crystal  space group  case  theory  remark  minimum direct G0W0 band gap (r2SCAN starting point) [eV]  minimum direct gap minus fundamental gap from G0W0 on top of r2SCAN [eV]  experiment
HfAs2O5  Pbcn  start: r²SCAN  G0W0 from r²SCAN  -  4.94  0.02  -
Sr2MgTeO6  R-3  start: r²SCAN  G0W0 from r²SCAN  -  5.66  0.03  -
KSc3In2Se6  C2/m  start: r²SCAN  G0W0 from r²SCAN  -  1.79  0.29  -
Pb2SnO4  P42/mbc  start: r²SCAN  G0W0 from r²SCAN  -  3.90  0.08  -
SrCaS2  R-3m  start: r²SCAN  G0W0 from r²SCAN  -  5.06  0.71  -
MgCdSiS4  I-4  -  G0W0 from r²SCAN  -  4.52  0.25  -
Ac2O2S  P-3m1  -  G0W0 from r²SCAN  -  4.80  0.17  -
Be24C9N4  I4/m  start: r²SCAN  G0W0 from r²SCAN  -  2.89  0.00  -
RbMgVO4  Pnma  start: r²SCAN  G0W0 from r²SCAN  -  6.79  0.00  -
Al8OsW11O48  P1  start: r²SCAN  G0W0 from r²SCAN  -  4.02  0.00  -
Ba2BiAlS5  Pnma  start: r²SCAN  G0W0 from r²SCAN  -  3.93  0.09  -
K9Sb3H5Br  P1  start: r²SCAN  G0W0 from r²SCAN  -  3.59  0.00  -
Rb2CdZn5O7  Pmn21  start: r²SCAN  G0W0 from r²SCAN  -  2.67  0.00  -
BaSr(O2)2  C2/m  start: r²SCAN  G0W0 from r²SCAN  -  5.23  0.00  -
In2VO4(PO4)  Amm2  -  G0W0 from r²SCAN  -  5.55  0.13  -
MgO  Fm-3m  -  G0W0 from r²SCAN  -  8.20  0.00  band gap = 8.0 eV (rock-salt, approximate value)
Nd2ZnO4  P42/ncm  start: r²SCAN  G0W0 from r²SCAN  4f levels left out  3.56  0.00  -
CdAlBS4  I-4  -  G0W0 from r²SCAN  -  4.31  0.19  -
cubic barium stannate  Pm-3m  start: r²SCAN  G0W0 from r²SCAN  -  3.43  0.46  smallest direct gap = 3.57 eV (cubic perovskite, single crystal, 300 K, STEM-EELS)
RuOsP4  P2/m  start: r²SCAN  G0W0 from r²SCAN  -  1.47  0.40  -
BiTeOF7  Cc  start: r²SCAN  G0W0 from r²SCAN  -  7.51  0.15  -
CaBe2N2  P4/mbm  start: r²SCAN  G0W0 from r²SCAN  -  3.18  0.05  -
HgMo2Te4  R-3m  start: r²SCAN  G0W0 from r²SCAN  -  1.53  0.55  -